* Ta0.722Nb0.278Ge2 (space group P6_222), random mixed crystal: r²SCAN atomic volume 16 Å³ per atom
* germanium difluoride (GeF2) (space group Pnma): r²SCAN+rVV10 atomic volume 15 Å³ per atom [experimental value: GeF2 (P212121): volume 16.73 Å³/atom (diffraction)]
* Bi2NiO6 (space group P4_2/mnm): r²SCAN atomic volume 13 Å³ per atom
* K2AgSb3O9 (space group Pn-3): r²SCAN atomic volume 14 Å³ per atom
* AgI2 (space group P-1): r²SCAN+rVV10 atomic volume 35 Å³ per atom
* gold (Au) (space group Fm-3m): r²SCAN atomic volume 18 Å³ per atom [experimental value: volume 16.88 Å³/atom (293 K, diffraction)]
* CuGa0.5B0.5S2 (space group I-42d), random mixed crystal: r²SCAN atomic volume 16 Å³ per atom
* MnVS4 (space group C2/m): r²SCAN+rVV10 atomic volume 18 Å³ per atom
* Ir0.492Cu0.508 (space group Fm-3m), random alloy: r²SCAN atomic volume 13 Å³ per atom
* Ag1.25Cu0.75ZnSiS4 (space group Pc), random alloy: r²SCAN atomic volume 20 Å³ per atom
* B1 lanthanum phosphide: r²SCAN+rVV10 atomic volume 28 Å³ per atom [experimental value: volume 27.18 Å³/atom (diffraction)]
* LuDyO3 (space group Ia-3), random alloy: r²SCAN atomic volume 14 Å³ per atom
* TaNbSe (space group P4/nmm): r²SCAN+rVV10 atomic volume 19 Å³ per atom
* U2O2Cl5 (space group Cmmm): r²SCAN atomic volume 27 Å³ per atom
* ZrTa3C4 (space group I4/mmm): r²SCAN atomic volume 12 Å³ per atom
* Rb2CaMgBr6 (space group Fm-3m): r²SCAN+rVV10 atomic volume 32 Å³ per atom
* (Ga0.875Co0.125)2O3 (space group C2/m), random mixed crystal: r²SCAN atomic volume 10 Å³ per atom
* Sc6RhTe2 (space group P-62m): r²SCAN atomic volume 22 Å³ per atom [experimental value: volume 22.00 Å³/atom (diffraction)]
* Nb0.5Cr0.5Si2 (space group P6_222), random mixed crystal: r²SCAN atomic volume 13 Å³ per atom
* ScPSe3 (space group R-3): r²SCAN+rVV10 atomic volume 24 Å³ per atom
* Sr3V0.5Mn1.5O7 (space group I4/mmm), random mixed crystal: r²SCAN+U atomic volume 12 Å³ per atom
* SrZr0.125Hf0.875O3 (space group Pnma), random alloy: r²SCAN atomic volume 14 Å³ per atom